Computed values

At the DFT (PBEsol) level, Ta<sub>2</sub>ZrNbSi<sub>3</sub>Ge [#6] (superlattice, 2/2 stacking) shows a cell volume per atom of 16 Å3/atom.
According to DFT (PBEsol), Ag<sub>2</sub>MnCoO<sub>4</sub> [#187] (superlattice, 2/2 stacking) has a cell volume per atom of 11 Å3/atom.
According to SevenNet-0 (machine-learned potential), zircon-type BNbO<sub>4</sub> has a cell volume per atom of 9 Å3/atom. Measurements on it find a volume of 8.81 Å³/atom (diffraction).
According to Tersoff (force field), SiGe [#119] (superlattice, 3/3 stacking) has a cell volume per atom of 21 Å3/atom.
At the DFT (r2SCAN) level, In<sub>4</sub>Sb<sub>3</sub>P [#215] shows a cell volume per atom of 33 Å3/atom.
At the MACE-MPA-0 (machine-learned potential) level, Ag<sub>2</sub>CuIn [#25] shows a cell volume per atom of 18 Å3/atom.
At the EAM (force field) level, PdAu [#187] shows a cell volume per atom of 16 Å3/atom.
At the DFT (PBE) level, Mn<sub>6</sub>ZnHgCN [#99] (superlattice, 1/1 stacking) shows a cell volume per atom of 12 Å3/atom.
According to AM05, Ti<sub>4</sub>CN [#119] has a cell volume per atom of 13 Å3/atom.
According to PET-OMat-S (machine-learned potential), MgCdPbZnTe<sub>4</sub> [#8] (superlattice, 1/1 stacking) has a cell volume per atom of 36 Å3/atom.
According to DFT (PBE), fcc Ir [Fm-3m] has a cell volume per atom of 15 Å3/atom. When Ir (Fm-3m) is measured, the volume is 14.15 Å³/atom (diffraction).
According to PBE+D3(BJ), WSeS [P-6m2] (4 + 4 superlattice) has a cell volume per atom of 19 Å3/atom.
According to PET-OMAD-S (machine-learned potential), Pb<sub>2</sub>GeSn [#115] has a cell volume per atom of 35 Å3/atom.
According to DFT (r2SCAN), NaLiAl<sub>2</sub>S<sub>4</sub> [#156] (superlattice, 1/1 stacking) has a cell volume per atom of 22 Å3/atom.
According to DFT (PBE), K<sub>2</sub>PtS<sub>2</sub> [#71] has a cell volume per atom of 25 Å3/atom. In experiments on it, the volume is 23.82 Å³/atom (diffraction).
At the SevenNet-0 (machine-learned potential) level, LaTaO4 [C2/c] shows a cell volume per atom of 14 Å3/atom. Measurements on LaTaO4 (Cmc21) find a volume of 13.70 Å³/atom (diffraction).
At the DFT (PBEsol) level, CsRbSe [#123] (superlattice, 4/4 stacking) shows a cell volume per atom of 45 Å3/atom.
According to PET-OMAD-S (machine-learned potential), Ga<sub>2</sub>NAs [#31] has a cell volume per atom of 16 Å3/atom.
According to PET-OMat-S (machine-learned potential), SnSi2 [I41/amd] has a cell volume per atom of 25 Å3/atom.
According to DFT (PBEsol), Ge<sub>4</sub>S<sub>2</sub>TeSe [#6] (superlattice, 3/3 stacking) has a cell volume per atom of 22 Å3/atom.
According to DFT (PBE), La<sub>2</sub>Pt<sub>4</sub>AlGeSi<sub>2</sub> [#11] (superlattice, 2/2 stacking) has a cell volume per atom of 19 Å3/atom.
According to PET-OMAD-S (machine-learned potential), Pd<sub>2</sub>BiSn [#187] has a cell volume per atom of 21 Å3/atom.
At the PET-OMAD-S (machine-learned potential) level, TaNbSb<sub>4</sub> [#10] (superlattice, 1/1 stacking) shows a cell volume per atom of 22 Å3/atom.
At the DFT (PBEsol) level, YAuZn [I4mm] shows a cell volume per atom of 20 Å3/atom.